Formula, Symmetry, measured, Theory, Bulk elastic modulus [GPa]
tetragonal PbBrF, "P4/nmm, no. 129", -, r2SCAN, 39
cubic Mg2Si, "Fm-3m, no. 225", bulk modulus = 55 GPa (Voigt average from measured stiffnesses), PBE+D3, 59
Li2B4O7, I41cd, -, "vdW-DF3-opt2, Reuss's bound, as under hydrostatic pressure", 38
Ag, Fm-3m, "bulk modulus = 103.6 GPa (single crystal, from (C11+2C12)/3, ultrasonic)", vdW-DF-cx, 116
NbFeSb, F-43m, -, HSE06, 192
dwornikite (NiSO4·H2O), -, "bulk modulus = 60 GPa (monoclinic kieserite type (alpha), high-pressure crystallography)", "rev-vdW-DF2, Reuss's bound, as under hydrostatic pressure", 65
cubic CeSn3, "Pm-3m, no. 221", bulk modulus = 54.3 GPa (Cu3Au type), "PBEsol, Reuss's bound at 300 K, on the crystal relaxed again in that", 66
A15 Mo3Si, -, -, rVV10, 242
tetragonal Ni3P, -, "bulk modulus = 195 GPa (schreibersite, 298 K, isothermal, third-order Birch-Murnaghan fit, powder and single-crystal data, synchrotron XRD compression)", r2SCAN+D4, 225
Mn5Si3O12 garnet, -, "bulk modulus = 151.6 GPa (garnet (blythite), isothermal, high-pressure X-ray diffraction)", "r2SCAN+U, Reuss's bound at 300 K", 147
ZrNiSn half-Heusler, -, -, rev-vdW-DF2, 128
tetragonal BaMoO4, -, "bulk modulus = 56 GPa (scheelite, high-pressure synchrotron powder X-ray diffraction)", HSE06+D3, 66
hexagonal close-packed Ru, -, bulk modulus = 320.8 GPa (hcp), PBE, 314
rock-salt LaTe, "Fm-3m, no. 225", bulk modulus = 55 GPa, r2SCAN0, 62
cubic TmZn, "Pm-3m, no. 221", bulk modulus = 70.7 GPa (300 K), r2SCAN, 73
rock-salt HfC, "Fm-3m, no. 225", "bulk modulus = 243 GPa (rock salt, single crystal, from measured single-crystal elastic constants)", rev-vdW-DF2, 248